{"formula": "LiBiHf2O6", "sg": "R3", "xc": "MACE-MPA-0 (machine-learned potential)", "remark": "without LO-TO splitting", "highest phonon wavenumber at q = 0 (without LO–TO splitting) [cm-1]": 750}
{"formula": "PtS2", "sg": "No. 164", "measured": "PtS2 (P-3m1): highest zone-centre phonon = 343 cm⁻¹ (film, Raman)", "xc": "PBE+D3(BJ)", "remark": "without LO-TO splitting", "highest phonon wavenumber at q = 0 (without LO–TO splitting) [cm-1]": 332}
{"formula": "GaBP2", "sg": "P3m1", "case": "+1.6% biaxial strain in the (0001) plane", "xc": "PBEsol", "remark": "without LO-TO splitting", "highest phonon wavenumber at q = 0 (without LO–TO splitting) [cm-1]": 702}
{"formula": "MnPd3B2C2", "sg": "No. 187", "xc": "SevenNet-l3i5 (machine-learned potential)", "remark": "without LO-TO splitting", "highest phonon wavenumber at q = 0 (without LO–TO splitting) [cm-1]": 1152}
{"formula": "Ta3Pt3Ge2Si", "sg": "No. 174", "xc": "MACE-MPA-0 (machine-learned potential)", "remark": "without LO-TO splitting", "highest phonon wavenumber at q = 0 (without LO–TO splitting) [cm-1]": 401}
{"formula": "TiTa3NbC5", "sg": "No. 160", "xc": "SevenNet-l3i5 (machine-learned potential)", "remark": "without LO-TO splitting", "highest phonon wavenumber at q = 0 (without LO–TO splitting) [cm-1]": 642}
{"formula": "2H-SiC", "sg": "P63mc", "case": "-0.75% biaxial strain in the (0001) plane", "measured": "unstrained SiC (3-layer polytype, F-43m): highest zone-centre phonon = 795 cm⁻¹ (Raman)", "xc": "r²SCAN", "remark": "without LO-TO splitting", "highest phonon wavenumber at q = 0 (without LO–TO splitting) [cm-1]": 853}
{"formula": "ZnSnS3", "sg": "No. 156", "case": "P3m1 before relaxation", "xc": "PBE+D3(BJ)", "remark": "without LO-TO splitting", "highest phonon wavenumber at q = 0 (without LO–TO splitting) [cm-1]": 391}
{"formula": "HfCoSi4", "sg": "No. 38", "xc": "MACE-MPA-0 (machine-learned potential)", "remark": "without LO-TO splitting", "highest phonon wavenumber at q = 0 (without LO–TO splitting) [cm-1]": 355}
{"formula": "dhcp Al", "sg": "No. 194", "xc": "MEAM (force field)", "remark": "without LO-TO splitting", "highest phonon wavenumber at q = 0 (without LO–TO splitting) [cm-1]": 307}
{"formula": "Zn2HgSTe2", "sg": "No. 156", "xc": "Stillinger-Weber (force field)", "remark": "without LO-TO splitting", "highest phonon wavenumber at q = 0 (without LO–TO splitting) [cm-1]": 402}
{"formula": "LiGaO2", "sg": "No. 123", "case": "uniaxial strain ε = -0.8% along [001]", "xc": "LDA", "remark": "without LO-TO splitting", "highest phonon wavenumber at q = 0 (without LO–TO splitting) [cm-1]": 721}
{"formula": "rutile SnO2", "sg": "P42/mnm", "measured": "highest zone-centre phonon = 777 cm⁻¹ (rutile, single crystal, B2g mode)", "xc": "LDA", "remark": "without LO-TO splitting", "highest phonon wavenumber at q = 0 (without LO–TO splitting) [cm-1]": 749}
{"formula": "Si2CGe", "sg": "No. 122", "case": "(001) in-plane biaxial strain of +1%", "xc": "PBEsol", "remark": "without LO-TO splitting", "highest phonon wavenumber at q = 0 (without LO–TO splitting) [cm-1]": 694}
{"formula": "Cd4HgS5", "sg": "No. 82", "xc": "PBE", "remark": "without LO-TO splitting", "highest phonon wavenumber at q = 0 (without LO–TO splitting) [cm-1]": 280}
{"formula": "wurtzite InP", "measured": "InP (zinc blende (B3), F-43m): highest zone-centre phonon = 306.9 cm⁻¹ (confocal micro-Raman)", "xc": "GFN1-xTB (tight binding)", "remark": "without LO-TO splitting", "highest phonon wavenumber at q = 0 (without LO–TO splitting) [cm-1]": 336}